First-principles data

formula; space group; system; functional; remark; result; measured
HfN; P63/mmc; -; DFT-PBE; -; "lattice constant a 3.159 Å; lattice constant c 5.452 Å; density 13.56 g/cm³; mean distance to the nearest neighbour 2.277 Å"; HfN (cubic, Fm-3m): density 13.7 g/cm³ (approximate)
Sn2ZnMgO6; R3; -; DFT-r2SCAN; -; mean electron mass 0.27 m_e; -
CdZnW4O10; Amm2; -; rSCAN; -; density of states within about 0.4 eV of the Fermi level 0.259 states/eV per atom; -
Sn2LaLiO6; Pmm2; -; PBE+D3(BJ); -; calculated smallest direct gap 2.383 eV; -
ordered Mg0.5Zn0.5Cl2; P-4m2; -; r²SCAN+D3(BJ); doubtful; hole mass (harmonic mean over directions) 1.757 m_e; -
Cd5MgS3Se3; P3m1; -; DFT-PBE; -; mean electron mass 0.11 m_e; -
CsAgPb2Br6; P4/mmm; -; PET-OMAD-S (machine-learned potential); -; volume 38.7 Å³/atom; -
AlBiFe2O6; R3; +1.5% uniaxial strain along [0001]; DFT-PBE; -; mean electron mass 1.64 m_e; -
Al2Ga2Se3S; P3m1; at 1.5 GPa; PBE+D3(BJ); -; "lattice constant a 3.674 Å; lattice constant c 31.09 Å; density 4.226 g/cm³; mean distance to the nearest neighbour 2.410 Å; shortest distance from Ga to its first shell of neighbours 2.423 Å; longest distance from Ga to its first shell of neighbours 2.443 Å"; -
MoW3GeSi7; Amm2; -; PET-OMat-S (machine-learned potential); -; volume 13.9 Å³/atom; -
ZnMg2O3; C2/m; -; rigid-ion Morse (force field); -; volume 9.4 Å³/atom; -
LaCrGe3; P63/mmc; +3% uniaxial strain along [11-20], other dimensions held; DFT-PBEsol; -; net moment 0.28 μB/atom; unstrained LaCrGe3 (hexagonal, P63/mmc): saturation moment per atom 0.24 μB (magnetization)
ordered In0.5Ga1.5O3; Cm; at 3 GPa; GFN1-xTB (tight binding); -; volume 12.1 Å³/atom; -
Ir5B4; P6_3/mmc; -; PET-OMAD-S (machine-learned potential); -; volume 11.0 Å³/atom; -
ordered Ta1.5Nb1.5Sn; Pmm2; -; DFT-PBEsol; -; volume 18.2 Å³/atom; -
SnPb4S5; I4/mmm; -; DFT-PBE; -; energy of formation -0.53 eV/atom; -
Re3P2S3; P-62m; -; DFT-PBEsol; -; calculated band gap 0.00 eV; -
Sn3PbS2Se2; -; sheet; DFT-PBEsol; -; "lattice constant a 8.292 Å; lattice constant b 8.518 Å; mean distance to the nearest neighbour 2.642 Å; height between the outermost atoms 2.901 Å; shortest distance from Pb to its first shell of neighbours 2.661 Å; longest distance from Pb to its first shell of neighbours 3.039 Å"; -
PtCuAl; Imm2; -; DFT-PBE; -; "density of states within about 0.2 eV of the Fermi level 0.296 states/eV per atom; mean Fermi velocity 9.125 10⁵ m/s"; -
Cr2SbTe; P-6m2; +1.2% biaxial strain in the (0001) plane; SevenNet-0 (machine-learned potential); -; volume 21.9 Å³/atom; -
rhombohedral TiBaO3; -; -; DFT-PBEsol; -; energy relative to the P63/mmc structure -13.53 meV/atom; -
CuScO2; R-3m; on the lattice of CuInO2; PET-OMat-S (machine-learned potential); -; lowest optical phonon at the zone centre (negative if imaginary) 126.8 cm⁻¹; -
Li2MgMn3O8; R-3m; +2.4% uniaxial strain along [0001]; PET-OMat-S (machine-learned potential); -; volume 10.5 Å³/atom; -
Lu3LaO6; P3m1; -; DFT-r2SCAN; -; mean electron mass 1.69 m_e; -
As3N5; Imm2; biaxially strained by +1.2% in the (100) plane; PBEsol+D3(BJ); -; calculated band gap 0.96 eV; -
PbCs2GeI6; Fm-3m; biaxially strained by +3% in the (001) plane; r²SCAN+rVV10; -; mean electron mass 0.16 m_e; -
Mg3Na2P2S; P4/mmm; -0.8% biaxial strain in the (001) plane; SevenNet-0 (machine-learned potential); -; "energy relative to the unstrained cell 0.869 meV/atom; mean in-plane stress, positive in tension -0.926 GPa"; -
scheelite-type NaO4I; I4_1/a; at 12 GPa; DFT-r2SCAN; -; calculated band gap 2.57 eV; -
CoAl; R-3m; +1% biaxial strain in the (0001) plane, other dimensions held; DFT (LDA); -; calculated band gap 0.00 eV; unstrained CoAl (Pm-3m): band gap 0 eV (metallic, no gap)
Ge2BiSbTe5; P1; P1 order with 56% unlike pairs; DFT-PBEsol; -; volume 30.8 Å³/atom; -
MgS2; P63/mmc; -; DFT-PBE; without LO-TO splitting; top optical phonon 493 cm-1; -
WS2; P6_3/mmc; +1.5% uniaxial deformation along [1-100]; DFT-HSE06; -; calculated smallest direct gap 2.232 eV; unstrained WS2 (P63/mmc): smallest direct gap 2.0 eV (300 K, A exciton transition energy, exciton binding not added)